Relaxed structures from a DFT study of interstitial Ni in HfSiO4 (I41/amd)

They can include metastable forms and reference structures, such as a clean host or a free molecule. Learned potentials proposed many of the starting structures, and made any amorphous part.

A periodic cell (Hf16NiO64Si16, charge +3, atomic moments summing to 1 μB), relaxed in r2SCAN with forces of up to 0.14 eV/Å left:
97
Lattice="6.5812 -6.5812 5.9708 6.5812 6.5812 5.9708 -6.5812 -6.5812 5.9708" pbc="T T T"
Ni 1.645 0.206 1.506
O -1.2 -1.69 2.646
O 1.253 -1.445 2.638
Si 0.001 -1.588 3.74
Hf 3.37 1.688 3.784
O 3.327 -0.424 4.129
O 3.311 -2.863 4.17
O 0.072 -2.831 4.778
O -0.021 -0.375 4.817
Hf 0.033 -4.917 5.208
Si 3.297 -1.621 5.242
O -2.079 -4.855 5.555
O 2.063 1.649 5.575
O 4.509 1.675 5.641
O 4.491 -4.955 5.653
O 2.074 -4.932 5.656
O -4.605 -5.078 6.002
O 2.076 -1.621 6.311
O 4.511 -1.621 6.318
Si 3.279 -4.925 6.747
Si -3.148 -4.824 6.72
Hf 0.004 -1.638 6.732
Hf 6.579 -1.617 6.733
Si 3.263 1.659 6.689
Hf 6.436 4.804 6.661
O -0.029 -6.137 7.123
O -0.005 -3.71 7.124
O 6.436 -3.7 7.104
O 6.591 0.43 7.125
O 6.635 2.851 7.133
O 6.428 -6.172 7.199
O -3.138 -6.173 7.752
O 3.319 -6.137 7.828
O -3.145 -3.7 7.847
O 3.294 -3.712 7.827
O 3.269 0.448 7.776
O 3.263 2.872 7.776
Hf 3.273 -8.205 8.234
Si 0.012 -4.925 8.204
Si 6.438 -4.823 8.231
Hf 3.286 -1.64 8.217
Si 6.611 1.628 8.209
Hf -3.145 -8.359 8.29
O -1.168 -8.243 8.644
O 1.238 -8.195 8.627
O 7.787 -1.665 8.625
O -1.22 -1.622 8.633
O 1.214 -1.621 8.639
O 5.35 -1.647 8.65
O 7.894 -5.076 8.951
O -1.201 -4.954 9.298
O 1.216 -4.931 9.294
O 7.808 1.632 9.304
O 5.382 1.659 9.256
O 5.369 -4.855 9.396
Hf 3.35 1.658 9.6
Si 0.051 -8.22 9.723
Hf 3.257 -4.917 9.744
Si 6.577 -1.65 9.716
Si -0.007 -1.621 9.709
Hf 9.857 1.619 9.731
O 3.247 -9.468 10.137
O 3.309 -7.011 10.127
O 9.835 -2.858 10.13
O 3.311 -0.375 10.134
O 9.857 -0.427 10.127
O 3.218 -2.83 10.172
O 0.037 -9.44 10.79
O 0.014 -7.008 10.794
O -0.022 -2.863 10.78
O 6.626 -2.886 10.785
O -0.036 -0.425 10.822
O 6.564 -0.431 10.795
Hf -0.081 -11.474 11.166
Si 3.295 -8.231 11.206
Hf 0.016 -4.964 11.189
Si 3.289 -1.589 11.21
Si 9.821 -1.638 11.198
Hf 6.52 -4.923 11.322
O 2.064 -4.949 11.618
O 4.49 -4.921 11.666
O 2.084 -8.247 12.296
O 4.523 -8.229 12.272
O 4.49 -1.689 12.305
O 11.039 -1.662 12.278
O 8.635 -1.614 12.294
O 2.038 -1.447 12.312
Si 3.261 -4.953 12.712
Hf 6.597 -1.625 12.69
O 6.604 -6.133 13.146
O 6.61 -3.71 13.146
O 3.28 -6.151 13.796
O 3.236 -3.73 13.788
Hf 3.292 -8.197 14.186
Si 6.609 -4.923 14.233
O 5.363 -4.908 15.28
O 7.809 -4.933 15.347

A periodic cell (Hf16NiO64Si16, charge -1, atomic moments summing to 0.8 μB), relaxed in r2SCAN with forces of up to 0.14 eV/Å left:
97
Lattice="6.5812 -6.5812 5.9708 6.5812 6.5812 5.9708 -6.5812 -6.5812 5.9708" pbc="T T T"
O -1.211 -1.624 2.63
O 1.219 -1.629 2.648
Si 0 -1.602 3.717
Hf 3.291 1.703 3.736
O 3.324 -2.818 4.134
O 3.298 -0.389 4.153
O -0.017 -2.81 4.809
O 0.009 -0.384 4.792
Si 3.307 -1.61 5.225
Hf -0.083 -4.859 5.269
O -4.53 -4.912 5.642
O -2.113 -4.88 5.644
O 2.069 -4.884 5.625
O 4.502 -4.907 5.613
O 4.519 1.661 5.641
O 2.084 1.672 5.651
O 2.088 -1.635 6.295
O 4.518 -1.626 6.313
Si -3.321 -4.911 6.722
Si 3.3 -4.916 6.705
Hf 6.606 -1.655 6.725
Hf 0.032 -1.608 6.711
Si 3.308 1.651 6.724
Hf 6.508 4.96 6.684
O 6.578 -6.153 7.124
O 0.002 -3.694 7.132
O 6.523 -3.748 7.074
O 6.616 0.452 7.143
O 6.576 2.886 7.127
O 0.014 -6.12 7.154
O -3.304 -6.13 7.79
O 3.263 -6.135 7.773
O -3.262 -3.702 7.791
O 3.312 -3.702 7.787
O 3.306 0.421 7.79
O 3.374 2.82 7.848
Hf -3.304 -8.192 8.203
Hf 3.283 -8.246 8.195
Si 0.007 -4.903 8.222
Si 6.577 -4.924 8.192
Hf 3.38 -1.628 8.232
Si 6.582 1.673 8.21
O 7.816 -1.904 8.429
O -1.219 -8.196 8.624
O -1.148 -1.676 8.56
O 1.272 -1.626 8.634
O 5.466 -1.589 8.636
O 1.216 -8.164 8.676
O -1.213 -4.909 9.292
O 1.224 -4.891 9.292
O 5.367 -4.919 9.274
O 7.799 -4.903 9.267
O 5.378 1.687 9.299
O 7.808 1.69 9.295
Hf 9.96 1.707 9.639
Si -0.013 -8.188 9.715
Hf 3.302 -4.919 9.686
Si 0.026 -1.631 9.681
Si 6.778 -1.586 9.715
Hf 3.304 1.659 9.703
O 10.237 -0.402 9.989
O 3.313 -9.422 10.111
O 3.333 -6.971 10.102
O 3.322 -2.841 10.111
O 9.879 -2.84 10.099
O 3.31 -0.407 10.133
Ni 8.228 -0.062 10.496
O -0.01 -9.421 10.774
O -0.029 -6.971 10.789
O -0.016 -2.839 10.774
O 6.586 -2.834 10.788
O -0.001 -0.405 10.752
O 6.237 -0.381 10.865
Hf -0.003 -11.501 11.186
Si 3.317 -8.19 11.171
Hf 0.004 -4.916 11.2
Hf 6.59 -4.877 11.181
Si 3.286 -1.632 11.204
Si 9.684 -1.587 11.174
O 2.079 -4.889 11.588
O 4.515 -4.908 11.596
O 2.087 -8.174 12.209
O 11.001 -1.584 12.249
O 4.527 -8.198 12.26
O 4.464 -1.671 12.321
O 2.04 -1.627 12.252
O 8.665 -1.966 12.475
Si 3.293 -4.903 12.662
Hf 6.575 -1.629 12.694
O 6.608 -6.129 13.096
O 6.56 -3.7 13.096
O 3.279 -6.123 13.727
O 3.296 -3.695 13.754
Hf 3.33 -8.21 14.159
Si 6.619 -4.91 14.165
O 5.412 -4.883 15.243
O 7.829 -4.908 15.243

A periodic cell (Hf16NiO64Si16, charge -1, atomic moments summing to 0.7 μB), relaxed in r2SCAN with forces of up to 0.14 eV/Å left:
97
Lattice="6.5812 -6.5812 5.9708 6.5812 6.5812 5.9708 -6.5812 -6.5812 5.9708" pbc="T T T"
O 1.209 -1.625 2.645
O -1.221 -1.619 2.651
Si -0.005 -1.633 3.728
Hf 3.262 1.643 3.726
O 3.256 -2.874 4.117
O 3.277 -0.43 4.137
O -0.013 -2.861 4.794
O 0.001 -0.421 4.812
Hf -0.023 -4.957 5.2
Si 3.266 -1.661 5.2
O 2.047 -4.962 5.609
O -4.529 -4.931 5.638
O -2.095 -4.948 5.632
O 4.48 -4.933 5.642
O 2.074 1.623 5.636
O 4.501 1.65 5.638
O 4.49 -1.69 6.257
O 2.052 -1.648 6.274
Si -3.313 -4.937 6.712
Si 3.249 -4.944 6.703
Hf -0.008 -1.643 6.716
Hf 6.571 -1.575 6.709
Si 3.284 1.649 6.714
Hf 6.615 4.969 6.701
O 6.66 0.523 7.045
O -0.031 -6.146 7.12
O 6.576 -6.12 7.129
O -0.025 -3.717 7.121
O 6.548 -3.686 7.118
O 6.571 2.916 7.127
O 3.258 -6.16 7.786
O -3.309 -6.142 7.801
O -3.316 -3.719 7.79
O 3.181 -3.73 7.769
O 3.252 0.446 7.791
O 3.278 2.871 7.783
Hf -3.295 -8.226 8.187
Hf 3.298 -8.231 8.206
Si -0.053 -4.933 8.193
Si 6.572 -4.894 8.201
Hf 3.317 -1.635 8.198
Si 6.575 1.677 8.184
O 5.426 -1.152 8.409
O -1.229 -8.222 8.634
O 1.213 -8.218 8.625
O 7.768 -1.659 8.625
O -1.243 -1.645 8.632
O 1.188 -1.598 8.582
O 1.147 -4.978 9.281
O 5.326 -4.966 9.269
O -1.264 -4.918 9.274
O 7.77 -4.918 9.294
O 5.35 1.665 9.258
O 7.779 1.655 9.274
Si -0.01 -8.224 9.697
Hf 3.19 -5.004 9.688
Si 6.471 -1.654 9.678
Si -0.003 -1.626 9.686
Hf 3.274 1.623 9.695
Hf 9.845 1.637 9.692
Ni 4.839 -3.078 9.775
O 3.285 -9.47 10.117
O 3.277 -7.051 10.108
O 9.86 -2.868 10.132
O 3.25 -0.429 10.109
O 9.862 -0.433 10.118
O 2.945 -2.938 10.17
O -0.001 -9.445 10.761
O -0.021 -7.002 10.769
O 0.014 -2.847 10.763
O -0.001 -0.415 10.777
O 6.574 -0.426 10.79
O 6.84 -2.839 10.917
Hf -0.019 -11.498 11.203
Si 3.286 -8.256 11.198
Hf -0.009 -4.912 11.182
Hf 6.595 -4.925 11.235
Si 3.345 -1.672 11.166
Si 9.88 -1.643 11.202
O 2.062 -4.996 11.6
O 4.503 -4.985 11.629
O 2.07 -8.228 12.272
O 4.501 -8.239 12.272
O 2.108 -1.612 12.282
O 4.507 -1.641 12.327
O 8.699 -1.603 12.316
O 11.114 -1.645 12.261
Si 3.273 -4.965 12.684
Hf 6.611 -1.642 12.686
O 6.569 -6.146 13.103
O 6.553 -3.722 13.139
O 3.267 -3.736 13.748
O 3.266 -6.167 13.779
Hf 3.241 -8.235 14.193
Si 6.561 -4.945 14.198
O 5.342 -4.954 15.271
O 7.78 -4.935 15.267

A periodic cell (Hf16NiO64Si16, charge -2), relaxed in r2SCAN with forces of up to 0.17 eV/Å left:
97
Lattice="6.5812 -6.5812 5.9708 6.5812 6.5812 5.9708 -6.5812 -6.5812 5.9708" pbc="T T T"
O -1.172 -1.667 2.64
O 1.254 -1.581 2.629
Si 0.054 -1.609 3.718
Hf 3.322 1.583 3.71
O 3.764 -0.491 3.913
O 3.244 -2.811 4.151
O 0.068 -2.816 4.803
O -0.061 -0.344 4.755
Hf 0.021 -4.898 5.22
Si 3.162 -1.503 5.27
Ni 1.797 0.136 5.42
O -4.504 -4.911 5.605
O -2.051 -4.927 5.618
O 4.522 -4.935 5.63
O 4.51 1.653 5.619
O 2.092 -4.965 5.665
O 4.52 -1.62 6.296
O 2.2 -2.266 6.553
Si 3.223 1.438 6.646
Si 3.325 -4.986 6.733
Si -3.284 -4.921 6.679
Hf 0.156 -1.649 6.718
Hf 6.554 -1.63 6.682
Hf 6.622 4.946 6.714
O 0.017 -6.158 7.13
O 6.576 -6.136 7.12
O -0.015 -3.73 7.115
O 6.582 -3.702 7.099
O 6.584 0.444 7.126
O 6.606 2.876 7.123
O -3.309 -6.151 7.723
O 3.307 -6.248 7.764
O -3.267 -3.713 7.758
O 3.288 2.74 7.764
O 3.467 -3.867 7.899
O 3.413 0.375 7.919
Hf 3.335 -8.337 8.172
Hf -3.202 -8.217 8.235
Si 0.022 -4.932 8.196
Si 6.594 -4.91 8.185
Hf 3.334 -1.747 8.203
Si 6.601 1.664 8.202
O -1.097 -8.317 8.536
O 1.289 -8.234 8.612
O -1.169 -1.628 8.605
O 5.41 -1.634 8.601
O 7.839 -1.614 8.61
O 1.255 -1.584 8.662
O 7.823 -4.878 9.23
O -1.179 -4.898 9.277
O 1.247 -4.932 9.262
O 5.393 -4.916 9.284
O 5.409 1.689 9.301
O 7.822 1.665 9.28
Si 0.052 -8.229 9.673
Hf 3.311 -4.987 9.705
Si 0.018 -1.623 9.704
Si 6.619 -1.58 9.673
Hf 3.316 1.606 9.658
Hf 9.88 1.716 9.726
O 9.962 -2.839 10.044
O 3.333 -9.466 10.087
O 3.345 -7.038 10.107
O 3.314 -2.886 10.126
O 9.908 -0.409 10.123
O 3.319 -0.433 10.167
O 0.042 -7.001 10.741
O 0.031 -9.434 10.761
O 0.027 -2.851 10.768
O 6.548 -2.779 10.759
O -0.005 -0.416 10.791
O 6.618 -0.371 10.757
Hf 0.013 -11.5 11.179
Si 3.342 -8.255 11.185
Hf -0.026 -4.926 11.183
Hf 6.511 -4.805 11.156
Si 3.311 -1.664 11.202
Si 9.913 -1.663 11.16
O 2.05 -4.951 11.613
O 4.468 -4.918 11.601
O 8.571 -4.523 11.581
O 2.103 -8.235 12.241
O 8.686 -1.682 12.233
O 4.56 -8.258 12.259
O 2.083 -1.676 12.256
O 4.536 -1.656 12.27
O 11.12 -1.69 12.26
Si 3.265 -4.94 12.693
Hf 6.62 -1.639 12.666
O 6.539 -6.14 13.096
O 6.535 -3.707 13.088
O 3.299 -6.156 13.761
O 3.297 -3.725 13.77
Hf 3.342 -8.231 14.154
Si 6.564 -4.923 14.166
O 7.79 -4.939 15.233
O 5.366 -4.908 15.267

A periodic cell (Hf16NiO64Si16, charge -2), relaxed in r2SCAN with forces of up to 0.21 eV/Å left:
97
Lattice="6.5812 -6.5812 5.9708 6.5812 6.5812 5.9708 -6.5812 -6.5812 5.9708" pbc="T T T"
O -1.192 -1.625 2.654
O 1.256 -1.648 2.669
Si 0.016 -1.646 3.734
Hf 3.288 1.657 3.731
O 3.269 -2.832 4.13
O 3.299 -0.42 4.187
O 0.004 -2.867 4.807
O 0.038 -0.442 4.819
Hf -0.057 -4.937 5.246
Si 3.296 -1.646 5.242
O -4.475 -4.515 5.415
O 4.411 -4.737 5.506
O 4.517 1.659 5.643
O -2.15 -4.979 5.654
O 2.036 -4.943 5.658
O 2.084 1.634 5.684
O 2.083 -1.669 6.32
O 4.517 -1.647 6.311
Si -3.488 -4.955 6.694
Si 3.312 -4.929 6.695
Hf 6.595 -1.691 6.729
Hf 0.004 -1.634 6.71
Si 3.311 1.641 6.73
Hf 6.513 5.077 6.697
O 5.713 -6.046 7.011
O -0.019 -3.716 7.13
O 6.598 -3.725 7.145
O 6.586 0.432 7.14
O 6.57 2.886 7.133
O -0.006 -6.152 7.166
Ni -4.868 -6.524 7.429
O 3.194 -6.142 7.787
O -3.319 -3.725 7.799
O 3.341 -3.72 7.799
O 3.332 0.413 7.791
O 3.304 2.869 7.794
O -2.966 -6.149 7.898
Si 6.69 -5.122 8.108
Hf 3.317 -8.2 8.201
Si 0.012 -4.92 8.231
Hf 3.304 -1.642 8.219
Si 6.581 1.666 8.206
Hf -3.194 -8.275 8.257
O -1.162 -8.253 8.641
O 1.255 -8.236 8.642
O 1.222 -1.654 8.617
O -1.215 -1.645 8.619
O 5.368 -1.627 8.632
O 7.803 -1.633 8.635
O 5.439 -4.993 9.308
O -1.172 -4.866 9.341
O 1.246 -4.897 9.29
O 5.37 1.658 9.299
O 7.796 1.662 9.287
O 7.786 -4.755 9.431
Si 0.045 -8.223 9.725
Hf 3.37 -4.928 9.677
Si 0.005 -1.64 9.694
Si 6.582 -1.63 9.71
Hf 3.28 1.703 9.706
Hf 9.864 1.656 9.699
O 3.407 -9.363 10.044
O 3.3 -6.97 10.127
O 3.322 -2.848 10.112
O 9.875 -2.847 10.105
O 3.263 -0.417 10.137
O 9.868 -0.42 10.119
O 0.003 -0.407 10.748
O -0.016 -9.429 10.797
O 0.026 -6.992 10.78
O 0.002 -2.83 10.789
O 6.546 -2.813 10.817
O 6.579 -0.406 10.783
Si 3.313 -8.208 11.18
Hf 0.021 -4.9 11.214
Hf 6.598 -4.907 11.15
Si 3.311 -1.642 11.203
Si 9.84 -1.642 11.185
Hf -0.01 -11.524 11.28
O 2.087 -4.914 11.614
O 4.517 -4.927 11.605
O 2.088 -8.227 12.25
O 4.519 -8.227 12.269
O 2.106 -1.706 12.299
O 4.526 -1.65 12.284
O 11.032 -1.683 12.271
O 8.624 -1.645 12.258
Si 3.304 -4.95 12.682
Hf 6.587 -1.646 12.7
O 6.563 -6.167 13.09
O 6.577 -3.715 13.103
O 3.289 -6.177 13.747
O 3.333 -3.746 13.777
Hf 3.289 -8.257 14.165
Si 6.577 -4.948 14.168
O 7.817 -4.976 15.191
O 5.363 -4.95 15.242

A periodic cell (Hf16NiO64Si16, charge -3, atomic moments summing to 0.7 μB), relaxed in r2SCAN with forces of up to 0.33 eV/Å left:
97
Lattice="6.5812 -6.5812 5.9708 6.5812 6.5812 5.9708 -6.5812 -6.5812 5.9708" pbc="T T T"
O -1.22 -1.636 2.644
O 1.202 -1.637 2.648
Si -0.011 -1.631 3.739
Hf 3.268 1.687 3.744
O 3.245 -2.871 4.163
O 3.274 -0.414 4.15
O -0.024 -2.873 4.797
O 0.035 -0.432 4.831
Hf -0.015 -5.006 5.216
Si 3.266 -1.64 5.217
O 4.495 -4.98 5.617
O -4.513 -4.898 5.641
O 2.066 -4.92 5.624
O 2.144 1.616 5.632
O -2.088 -4.921 5.665
O 4.553 1.651 5.657
O 2.065 -1.633 6.307
O 4.496 -1.634 6.257
Si -3.314 -4.897 6.737
Si 3.283 -4.932 6.697
Hf -0.025 -1.609 6.697
Si 3.329 1.661 6.724
Hf 6.616 4.934 6.691
Hf 6.548 -1.634 6.771
O 6.658 -6.166 7.078
O 0.026 -6.138 7.111
O 6.502 -3.754 7.138
O -0.019 -3.7 7.138
O 6.623 0.466 7.098
O 6.587 2.876 7.131
O 3.324 -3.697 7.741
O 3.268 -6.111 7.806
O -3.284 -3.658 7.787
O 3.288 0.455 7.805
O 3.297 2.881 7.793
O -3.45 -6.034 7.888
Hf 3.274 -8.189 8.22
Hf -3.289 -8.14 8.217
Si 6.554 -4.986 8.204
Si -0.02 -4.935 8.189
Hf 3.288 -1.625 8.216
Si 6.583 1.651 8.202
O 5.358 -1.481 8.497
O 7.712 -1.729 8.599
O -1.261 -1.617 8.622
O 1.164 -1.592 8.575
O -1.251 -8.282 8.704
O 1.224 -8.257 8.675
O 5.327 -5.258 9.198
O -1.242 -4.955 9.267
O 1.185 -4.948 9.277
O 7.773 -4.895 9.28
O 5.359 1.651 9.272
O 7.797 1.658 9.277
Si -0.003 -8.25 9.718
Hf 3.278 -4.935 9.652
Si -0.026 -1.639 9.676
Hf 3.29 1.634 9.717
Hf 9.863 1.658 9.692
Si 6.458 -1.901 9.812
O 2.999 -2.824 9.992
O 3.295 -9.453 10.144
O 3.239 -7.015 10.115
O 9.973 -2.844 10.123
O 3.292 -0.404 10.123
O 9.791 -0.428 10.108
Ni 4.867 -3.163 10.731
O -0.005 -2.866 10.749
O 6.559 -0.437 10.748
O 0.005 -9.462 10.81
O -0.003 -7.011 10.781
O -0.001 -0.431 10.765
O 7.504 -2.736 10.928
Hf 0 -11.518 11.203
Si 3.269 -8.22 11.2
Hf 0.017 -4.944 11.176
Hf 6.656 -4.768 11.17
Si 9.808 -1.637 11.221
Si 3.461 -1.617 11.252
O 4.495 -4.972 11.59
O 2.071 -4.913 11.605
O 11.102 -1.643 12.248
O 2.055 -8.212 12.282
O 4.486 -8.187 12.268
O 2.12 -1.669 12.268
O 8.731 -1.415 12.425
O 4.428 -1.081 12.533
Hf 6.536 -1.677 12.554
Si 3.281 -4.897 12.684
O 6.572 -6.143 13.114
O 6.619 -3.709 13.148
O 3.269 -6.119 13.766
O 3.32 -3.685 13.762
Hf 3.202 -8.204 14.204
Si 6.584 -4.942 14.188
O 5.361 -4.938 15.266
O 7.797 -4.945 15.276

A periodic cell (Hf16NiO64Si16, charge -4), relaxed in r2SCAN with forces of up to 0.23 eV/Å left:
97
Lattice="6.5812 -6.5812 5.9708 6.5812 6.5812 5.9708 -6.5812 -6.5812 5.9708" pbc="T T T"
O -1.21 -1.662 2.627
O 1.201 -1.702 2.638
Si 0 -1.652 3.718
Hf 3.259 1.716 3.725
O 3.414 -2.748 4.116
O 3.221 -0.396 4.053
O -0.026 -2.853 4.809
O -0.015 -0.419 4.772
Hf 0.041 -4.916 5.211
O 4.391 2.41 5.32
Si 3.532 -1.544 5.381
O 4.531 -5.077 5.566
O -4.501 -4.916 5.611
O 2.126 -4.725 5.611
O 2.103 1.651 5.629
O -2.032 -4.898 5.658
O 2.053 -1.597 6.262
O 4.165 -2.892 6.503
Ni 4.84 -0.103 6.5
Si 3.511 1.608 6.626
Si -3.282 -4.909 6.686
Si 3.393 -4.548 6.716
Hf 6.547 -1.804 6.699
Hf 0.062 -1.633 6.7
Hf 6.593 4.888 6.687
O 0.069 -6.138 7.076
O 6.618 -3.846 7.1
O 6.561 2.821 7.12
O 6.588 -6.238 7.155
O -0.006 -3.708 7.154
O 6.709 0.314 7.196
O -3.319 -6.135 7.736
O 3.388 -5.983 7.737
O -3.303 -3.69 7.763
O 3.346 2.889 7.77
O 2.954 0.493 7.984
Hf 3.32 -8.17 8.139
O 2.797 -3.736 8.066
Si 0.001 -4.956 8.199
Si 6.553 -5.012 8.215
Hf 3.261 -1.636 8.162
Si 6.538 1.596 8.194
Hf -3.284 -8.17 8.29
O -1.158 -8.173 8.605
O 1.252 -8.246 8.591
O 7.747 -1.686 8.575
O -1.267 -1.645 8.646
O 1.164 -1.599 8.603
O 5.328 -1.746 8.656
O -1.271 -5.012 9.201
O 7.763 -4.95 9.291
O 5.341 -4.906 9.284
O 5.363 1.615 9.314
O 7.775 1.678 9.284
O 1.114 -5.049 9.36
Hf 3.248 1.65 9.64
Si 0.049 -8.217 9.692
Hf 3.2 -4.913 9.703
Si 6.569 -1.669 9.687
Si -0.025 -1.643 9.688
Hf 9.868 1.743 9.722
O 9.628 -2.706 9.98
O 3.306 -9.422 10.089
O 3.304 -7.002 10.069
O 9.826 -0.348 10.082
O 3.325 -2.859 10.207
O 3.322 -0.403 10.184
O 6.604 -0.429 10.746
O -0.021 -9.458 10.752
O 0.145 -7.023 10.757
O 0.051 -2.85 10.76
O 6.604 -2.854 10.802
O 0.015 -0.429 10.765
Si 9.847 -1.585 11.138
Hf -0.03 -11.547 11.175
Si 3.311 -8.209 11.164
Hf -0.18 -4.963 11.199
Hf 6.632 -4.934 11.201
Si 3.312 -1.625 11.233
O 2.047 -4.901 11.612
O 4.523 -4.927 11.639
O 2.101 -8.23 12.246
O 4.531 -8.187 12.244
O 11.093 -1.584 12.198
O 2.078 -1.631 12.292
O 4.538 -1.61 12.302
O 8.667 -1.58 12.264
Si 3.27 -4.896 12.674
Hf 6.593 -1.637 12.682
O 6.581 -6.139 13.091
O 6.594 -3.704 13.096
O 3.252 -6.115 13.748
O 3.284 -3.681 13.765
Hf 3.235 -8.171 14.142
Si 6.576 -4.922 14.166
O 5.334 -4.944 15.205
O 7.724 -4.853 15.302

A periodic cell (Hf16NiO64Si16, charge +1, atomic moments summing to 1 μB), relaxed in r2SCAN with forces of up to 0.11 eV/Å left:
97
Lattice="6.5812 -6.5812 5.9708 6.5812 6.5812 5.9708 -6.5812 -6.5812 5.9708" pbc="T T T"
Ni 1.642 0.207 1.496
O -1.22 -1.679 2.662
O 1.221 -1.648 2.665
Si -0.009 -1.645 3.747
Hf 3.325 1.678 3.773
O 3.289 -0.421 4.133
O 3.304 -2.854 4.16
O 0.017 -2.854 4.826
O -0.015 -0.414 4.808
Hf 0.023 -4.926 5.227
Si 3.29 -1.626 5.234
O -2.04 -4.855 5.603
O 2.076 -4.933 5.649
O 4.496 -4.915 5.635
O 2.077 1.649 5.635
O -4.492 -4.953 5.698
O 4.504 1.656 5.651
O 2.072 -1.627 6.309
O 4.51 -1.62 6.308
Si -3.199 -4.85 6.71
Si 3.289 -4.925 6.73
Hf 0 -1.638 6.733
Hf 6.583 -1.622 6.727
Si 3.282 1.653 6.729
Hf 6.509 4.864 6.706
O -0.013 -6.14 7.141
O 0.003 -3.706 7.147
O 6.55 -3.693 7.125
O 6.587 0.431 7.135
O 6.58 2.848 7.131
O 6.359 -6.128 7.176
O -3.074 -6.129 7.774
O 3.303 -6.141 7.809
O -3.258 -3.693 7.827
O 3.287 -3.708 7.803
O 3.284 0.439 7.809
O 3.278 2.869 7.806
Hf -3.218 -8.3 8.244
Hf 3.283 -8.214 8.229
Si 0.001 -4.924 8.221
Si 6.493 -4.851 8.243
Hf 3.29 -1.641 8.216
Si 6.585 1.637 8.219
O -1.191 -8.238 8.638
O 1.228 -8.205 8.632
O -1.219 -1.62 8.642
O 1.219 -1.626 8.641
O 5.362 -1.641 8.636
O 7.796 -1.636 8.634
O -1.207 -4.915 9.315
O 1.215 -4.932 9.301
O 5.331 -4.856 9.348
O 7.781 -4.946 9.262
O 5.367 1.647 9.284
O 7.801 1.652 9.297
Si 0.023 -8.216 9.715
Hf 3.269 -4.928 9.724
Si 0.001 -1.626 9.716
Si 6.58 -1.637 9.715
Hf 9.866 1.643 9.72
Hf 3.302 1.654 9.695
O 3.271 -9.44 10.13
O 3.3 -7.002 10.129
O 3.277 -2.855 10.122
O 9.856 -2.851 10.132
O 3.305 -0.415 10.144
O 9.868 -0.419 10.132
O 0.016 -9.433 10.788
O 0.003 -7.001 10.79
O -0.016 -2.855 10.789
O 6.6 -2.856 10.793
O 0.001 -0.422 10.818
O 6.572 -0.42 10.794
Hf -0.038 -11.484 11.178
Si 3.291 -8.219 11.207
Hf 0.007 -4.94 11.2
Hf 6.568 -4.926 11.228
Si 3.3 -1.648 11.203
Si 9.848 -1.635 11.206
O 2.071 -4.929 11.625
O 4.505 -4.933 11.638
O 2.075 -8.219 12.288
O 4.51 -8.224 12.285
O 2.071 -1.661 12.284
O 4.51 -1.678 12.289
O 11.062 -1.658 12.284
O 8.644 -1.624 12.289
Si 3.286 -4.944 12.703
Hf 6.588 -1.633 12.695
O 6.589 -6.142 13.113
O 6.595 -3.711 13.117
O 3.284 -6.151 13.786
O 3.291 -3.734 13.791
Hf 3.289 -8.202 14.193
Si 6.59 -4.928 14.194
O 5.368 -4.926 15.272
O 7.795 -4.933 15.289
